{"compound": "Ti2CSb", "space_group": "R-3m", "method": "SevenNet-l3i5 (machine-learned potential)", "remark": "without LO-TO splitting", "highest Γ-point phonon frequency [cm-1]": 545}
{"compound": "Ti3Ir2Pd", "space_group": "P4/mmm, no. 123", "method": "PBEsol", "remark": "without LO-TO splitting", "highest Γ-point phonon frequency [cm-1]": 299}
{"compound": "Ru2RhNi2Al5", "space_group": "P4mm, no. 99", "method": "PBEsol", "remark": "without LO-TO splitting", "highest Γ-point phonon frequency [cm-1]": 406}
{"compound": "Sr2Pd3", "space_group": "Cmce", "method": "PBEsol", "remark": "without LO-TO splitting", "highest Γ-point phonon frequency [cm-1]": 223}
{"compound": "KLiRhF6", "space_group": "P312", "method": "PBEsol", "remark": "without LO-TO splitting", "highest Γ-point phonon frequency [cm-1]": 595}
{"compound": "VMo", "space_group": "Pm-3m, no. 221", "method": "PBEsol", "remark": "without LO-TO splitting", "highest Γ-point phonon frequency [cm-1]": 299}
{"compound": "Co5Cu", "space_group": "P-6m2", "method": "MEAM (force field)", "remark": "without LO-TO splitting", "highest Γ-point phonon frequency [cm-1]": 267}
{"compound": "Mn3Pd7", "space_group": "C2/m, no. 12", "method": "PBEsol", "remark": "not the ground state; without LO-TO splitting", "highest Γ-point phonon frequency [cm-1]": 232}
{"compound": "SrMg4", "space_group": "I4/m", "method": "PET-OMAD-S (machine-learned potential)", "remark": "without LO-TO splitting", "highest Γ-point phonon frequency [cm-1]": 273}
{"compound": "GdScO3", "space_group": "P21/m", "method": "PBEsol", "remark": "without LO-TO splitting", "highest Γ-point phonon frequency [cm-1]": 618, "lab value": "GdScO3 (Pnma): highest zone-centre phonon = 669 cm⁻¹ (single crystal, polarized Raman scattering at room temperature)"}
{"compound": "NbRhPt3", "space_group": "Cmcm", "method": "PET-OMat-S (machine-learned potential)", "remark": "without LO-TO splitting", "highest Γ-point phonon frequency [cm-1]": 209}
{"compound": "Sc4PtNi2Au", "space_group": "R-3m, no. 166", "method": "PBEsol", "remark": "without LO-TO splitting", "highest Γ-point phonon frequency [cm-1]": 257}
{"compound": "Y3AuAl3Ge2", "space_group": "P-62m, no. 189", "method": "PET-MAD-S 1.6 (machine-learned potential)", "remark": "without LO-TO splitting", "highest Γ-point phonon frequency [cm-1]": 295}
{"compound": "Ga2TeS", "space_group": "C2/m, no. 12", "method": "rVV10", "remark": "without LO-TO splitting", "highest Γ-point phonon frequency [cm-1]": 308}
{"compound": "LaIrAl3", "space_group": "I4mm, no. 107", "method": "MACE-MPA-0 (machine-learned potential)", "remark": "without LO-TO splitting", "highest Γ-point phonon frequency [cm-1]": 325}
{"compound": "SrB2C2", "space_group": "P4/mbm, no. 127", "method": "PBEsol", "remark": "without LO-TO splitting", "highest Γ-point phonon frequency [cm-1]": 1258}
{"compound": "Fr2PdH6", "space_group": "Fm-3m", "method": "PET-MAD-S 1.6 (machine-learned potential)", "remark": "without LO-TO splitting", "highest Γ-point phonon frequency [cm-1]": 2061}
{"compound": "Fe2Ni3Cu", "space_group": "P4/mmm, no. 123", "method": "EAM (force field)", "remark": "without LO-TO splitting", "highest Γ-point phonon frequency [cm-1]": 300}
{"compound": "Ta2W3Mo4", "space_group": "P-3m1, no. 164", "method": "PET-OMat-S (machine-learned potential)", "remark": "without LO-TO splitting", "highest Γ-point phonon frequency [cm-1]": 242}
{"compound": "PbGe2Br6", "space_group": "C2/m, no. 12", "method": "rVV10", "remark": "without LO-TO splitting", "highest Γ-point phonon frequency [cm-1]": 167}
{"compound": "Ti5WRu4", "space_group": "P4/mmm, no. 123", "method": "PBEsol", "remark": "without LO-TO splitting", "highest Γ-point phonon frequency [cm-1]": 366}
{"compound": "Fe4CoPdNi2", "space_group": "I4mm, no. 107", "method": "PET-OMat-S (machine-learned potential)", "remark": "without LO-TO splitting", "highest Γ-point phonon frequency [cm-1]": 268}
{"compound": "KAgF6", "space_group": "R-3m, no. 166", "method": "SevenNet-l3i5+D3(BJ) (machine-learned potential)", "remark": "without LO-TO splitting", "highest Γ-point phonon frequency [cm-1]": 562}
{"compound": "Sc3AuIn2", "space_group": "P4/mmm, no. 123", "method": "PBEsol", "remark": "without LO-TO splitting", "highest Γ-point phonon frequency [cm-1]": 218}